Calculated properties

indium gallium phosphide (In₃Ga₂P₅) [I-4m2]; DFT-PBE; bulk modulus 65 GPa
NiPt [P-6m2], (11-20) surface, 9.4 Å film; MEAM (force field); surface energy 2.0 J/m2
hafnium tin oxide (HfSn₃O₈) [C2/m]; DFT (LDA); formation energy -2.5 eV/atom
SrCd2As2 [P-3m1], (0001) surface, 7.3 Å film; DFT-PBEsol; mean distance to the nearest neighbour 2.734 Å; distance between the film's outermost nuclei 4.955 Å; shortest distance between two atoms 2.613 Å
cadmium zinc telluride (Cd₂ZnTe₃) [P3m1], (11-20) slab, 4.6 Å thick; DFT (LDA); ionization potential 5.6 eV
BiSbSe3 [R3m]; DFT-PBEsol; calculated band gap 0.0 eV
Pb3C2Ge [P3m1], (11-20) surface, 7.8 Å film; MACE-MPA-0 (machine-learned potential); surface energy 0.4 J/m2
TiIrSi2 [Pmc21]; MACE-MPA-0 (machine-learned potential); bulk modulus 166 GPa
In2GaAl2Sb5 [R3m]; PET-MAD-S 1.6 (machine-learned potential); shear modulus (Hill average) 24.09 GPa; Young's modulus (Hill average) 61.66 GPa; elastic constant C11 82.81 GPa; elastic constant C12 30.11 GPa; elastic constant C13 25.74 GPa; elastic constant C33 91.51 GPa
indium nitride (InN), Ga substitutional on In (Ga_In), 1/18 substitution; HSEsol; calculated widest gap near the Fermi level 0.751 eV; calculated gap between filled and empty levels 0.751 eV [experiment: undoped InN (P63mc): band gap = 0.7 eV (300 K, direct)]
indium phosphide (InP), Pb substitutional on In (Pb_In), 1/27 substitution; DFT-r2SCAN (remark: doubtful); net spin moment of the cell 0.447 μB; largest spin moment on one atom 0.044 μB
Cd2HgSeTe2 [P3m1]; Stillinger-Weber (force field); bulk modulus 46 GPa
titanium niobium molybdenum nitride (TiNb₂MoN₄) [P-6m2], (11-20) slab, 5.8 Å thick; DFT-r2SCAN (remark: doubtful: it includes the strain energy of another functional's geometry); surface energy 2.5 J/m2
W₂Mo₅ intermetallic, (001)-oriented film, slab thickness ca. 10 Å, Miller indices {411} in the underlying cubic lattice, Ru substitution at the outermost Mo positions; DFT-PBE; work function 4.2 eV
tantalum niobium oxide (TaNbO₅) [Immm], neutral Ta vacancy (V_Ta), 42-atom supercell; DFT-PBE (remark: doubtful); mean outward shift of the defect site's first shell of neighbours 0.192 Å; largest shift of a host atom 0.699 Å
zinc-blende GaSb [F-43m]; PBEsol+D3 (remark: doubtful: it includes the strain energy of another functional's geometry); formation energy -0.1 eV/atom [experiment: formation enthalpy = -42 kJ/mol, or -0.22 eV/atom (298 K, thermochemical tables)]
B2NP [R3m], (11-20) surface, 7.2 Å film; DFT-r2SCAN (remark: doubtful: it includes the strain energy of another functional's geometry); surface energy 0.6 J/m2
Hf₂S₂SeTe [Pm], 2D sheet, layer count 1; rev-vdW-DF2; work function 5.1 eV
D022-ordered CrNi₃(100), 6.9 Å thick; DFT-PBE (remark: not the ground state); work function 4.7 eV
tolbachite (CuCl₂), 2D sheet, layer count 4; PBE0; electron affinity 5.2 eV
scandium aluminum nitride (Sc₄AlN₅) [Immm], (010) slab, 8.9 Å thick; PET-OMat-S+D3(BJ) (machine-learned potential); surface energy 1.6 J/m2
W2Mo3N5 [P-6m2]; DFT-PBEsol; density of states within about 0.4 eV of the Fermi level 0.548 states/eV per atom
As₄P₃Br₃ [Cm]; GLLB-SC; electron effective mass 0.29 m_e
In(10-10) [P6₃/mmc], 8.7 Å thick; PBE+D3; work function 3.9 eV [experiment: In (phase not stated): work function = 4.12 eV (polycrystal or average over low-index faces)]
molybdenum tungsten nitride (MoW₂N₃) [R32]; DFT-PBEsol; density of states within about 0.4 eV of the Fermi level 0.537 states/eV per atom
BiSeCl(001) [Pnma], 7.8 Å thick; DFT (LDA); electron affinity 4.6 eV
CoFe [C2/m]; DFT-PBE; density of states within about 0.2 eV of the Fermi level 0.834 states/eV per atom; spin polarisation near the Fermi level -64.03 %; largest spin moment on one atom 2.630 μB [experiment: CoFe (Pm-3m): ordered moment = 2.8 μB (for Fe, ordered alloy, approximate, neutron diffraction and magnetization)]
Ga₄SeS₃ [P3m1], neutral Se-on-S antisite (Se_S) (site 1 of 3), 32-atom supercell; HSE06@PBE; calculated widest gap near the Fermi level 2.071 eV; calculated gap between filled and empty levels 2.071 eV
NbS₂Cl₂ [C2/m], 2D sheet, layer count 1; PBE+D3(BJ); mean distance to the nearest neighbour 2.329 Å; height between the outermost atoms 4.069 Å; lattice constant a 6.216 Å; lattice constant b 11.05 Å
OsFe3B4 [Pm]; DFT-PBE; density of states within about 0.4 eV of the Fermi level 0.723 states/eV per atom; spin polarisation near the Fermi level -52.60 %; largest spin moment on one atom 1.657 μB
calcium cadmium bromide (CaCdBr₄) [P2/m], 2D sheet, layer count 2; r2SCAN+D3(BJ)-ATM; calculated band gap 3.9 eV
HfTaNbC3 [Imm2], (010) surface, 9.0 Å film; DFT-PBEsol; density of states within about 0.2 eV of the Fermi level 0.225 states/eV per atom